Calculated properties

Calculations on Sc2 Se1 Te2 (R3m) with LDA yield a lowest optical phonon at the zone centre (negative if imaginary) of 61.43 cm⁻¹.
Calculations on Al3 As1 P2 (P3m1) (+1.5% uniaxial deformation along [0001], cell otherwise fixed) with GFN1-xTB (tight binding) yield a lowest optical phonon at the zone centre (negative if imaginary) of 61.59 cm⁻¹.
Calculations on K8 O3 Se1 (Pm-3m) with PBE+D3(BJ) yield a lowest optical phonon at the zone centre (negative if imaginary) of -41.55 cm⁻¹.
Calculations on barium lead zirconium oxide (BaPbZr2O6) (Amm2) with MACE-MPA-0+D3(BJ) (machine-learned potential) yield a lowest optical phonon at the zone centre (negative if imaginary) of -38.22 cm⁻¹.
With SevenNet-l3i5 (machine-learned potential), we obtain for As1 Cd1 Mg2 P1 (P3m1) ((0001)-plane biaxial strain: +2.4%, cell clamped out of plane) a lowest optical phonon at the zone centre (negative if imaginary) of 45.50 cm⁻¹.
With vdW-DF-cx, we obtain for a two-dimensional crystal of Mo1 S1 Se1 (+3% equibiaxial in-plane strain) a lowest optical phonon at the zone centre (negative if imaginary) of 196.1 cm⁻¹.
With GFN1-xTB (tight binding), we obtain for Ge3 Si5 (Pmm2) (ε_biax = +2% in the (001) plane) a lowest optical phonon at the zone centre (negative if imaginary) of 72.96 cm⁻¹.
With LDA, we obtain for ZrSiTe (P4/nmm) (+1% biaxial strain in the (100) plane) a lowest optical phonon at the zone centre (negative if imaginary) of 84.72 cm⁻¹.
With PBE+D3(BJ), we obtain for tin zinc oxide (SnZnO2) (P3m1) a lowest optical phonon at the zone centre (negative if imaginary) of 52.41 cm⁻¹.
With PET-OMat-S (machine-learned potential), we obtain for molybdenum chromium boride (MoCrB8) (C2/m) a lowest optical phonon at the zone centre (negative if imaginary) of 228.5 cm⁻¹.
Calculations on SnSiO4 (Cmmm) (-3% biaxial strain in the (001) plane) with r2SCAN yield a lowest optical phonon at the zone centre (negative if imaginary) of 127.3 cm⁻¹ and a mean electronic relative permittivity of 3.684.
With LDA, we obtain for Ge1 Te1 Zr1 (P4/nmm) (under uniaxial strain of +1.2% in the [001] direction) a lowest optical phonon at the zone centre (negative if imaginary) of 96.38 cm⁻¹.
Experiment gives B1 Be2 Cs1 F2 O3 (R32) a size of the birefringence of 0.064 (at 400 nm). With PBEsol, we obtain for B1 Be2 Cs1 F2 O3 (R32) a lowest optical phonon at the zone centre (negative if imaginary) of 68.15 cm⁻¹, a mean electronic relative permittivity of 2.341, a long-wavelength refractive index (mean over directions) of 1.530 and a birefringence (extraordinary less ordinary index) of -0.066.
With r2SCAN, we obtain for a two-dimensional crystal of tungsten vanadium sulfide (WVS4) (+1.6% equibiaxial in-plane strain) a lowest optical phonon at the zone centre (negative if imaginary) of 149.0 cm⁻¹.
Calculations on wurtzite CdO with PBE yield a lowest optical phonon at the zone centre (negative if imaginary) of 56.82 cm⁻¹.
As measured, unstrained WS2 (3R, R3m) has an electronic permittivity of 19 (in the basal plane, 298 K, derived from reflectance at 0.83 um). As measured, unstrained WS2 (layered, uniaxial, P63/mmc) has a refractive index of 2.44 (at 1550 nm, along c, spectroscopic ellipsometry). With PBE+D3(BJ), we obtain for tungsten sulfide (WS2) (P63/mmc) (ε_biax = +1% in the (0001) plane) a lowest optical phonon at the zone centre (negative if imaginary) of 29.56 cm⁻¹, a mean electronic relative permittivity of 11.71 and a long-wavelength refractive index (mean over directions) of 3.422.
With PBEsol, we obtain for Al1 N1 O4 (I-4) a lowest optical phonon at the zone centre (negative if imaginary) of 177.6 cm⁻¹, a mean electronic relative permittivity of 2.743, a long-wavelength refractive index (mean over directions) of 1.656 and a birefringence (extraordinary less ordinary index) of -0.004.
Calculations on CuPt-type GaInAs2 with PBE yield a lowest optical phonon at the zone centre (negative if imaginary) of 48.88 cm⁻¹.
Calculations on zinc-blende GaP (F-43m) (-1% biaxial strain in the (110) plane) with PBEsol yield a lowest optical phonon at the zone centre (negative if imaginary) of 360.6 cm⁻¹.
Measurements on HAlO2 (phase not stated) at ambient pressure find a refractive index of 1.624 (at 589 nm). Calculations on HAlO2 (Pmn21) (at 5 GPa) with PBE yield a lowest optical phonon at the zone centre (negative if imaginary) of 278.4 cm⁻¹, a mean electronic relative permittivity of 3.187 and a long-wavelength refractive index (mean over directions) of 1.785.
With PET-OMat-S (machine-learned potential), we obtain for lead iron tin oxide (PbFe2SnO6) (P4/mmm) a lowest optical phonon at the zone centre (negative if imaginary) of -151.0 cm⁻¹.
Calculations on C1 Hf1 N1 Nb1 (P4/mmm) (ε_biax = +0.5% in the (001) plane) with SevenNet-0 (machine-learned potential) yield a lowest optical phonon at the zone centre (negative if imaginary) of 88.73 cm⁻¹.
With MACE-MPA-0 (machine-learned potential), we obtain for hafnium ruthenium titanium oxide (Hf2RuTiO8) (C222) a lowest optical phonon at the zone centre (negative if imaginary) of 61.84 cm⁻¹.
Calculations on Ge2 Hf1 Si1 (P3m1) with MACE-MPA-0 (machine-learned potential) yield a lowest optical phonon at the zone centre (negative if imaginary) of -54.50 cm⁻¹.